Simulation summary

Within WC, cubic AuNb₃ in Pm3̄n (ε_biax = +3% in the (111) plane) is found to have a volume per atom of 17.9 Å^3/atom. When unstrained AuNb3 (Pm-3n) is measured, the volume is 17.56 Å³/atom (diffraction).

Mg2HgZn2Se5 in R3m (+1% uniaxial strain along [11-20]) was studied in DFT (PBEsol), where its min. optical phonon freq. at Γ (imag. as negative) equals 20.30 cm^-1.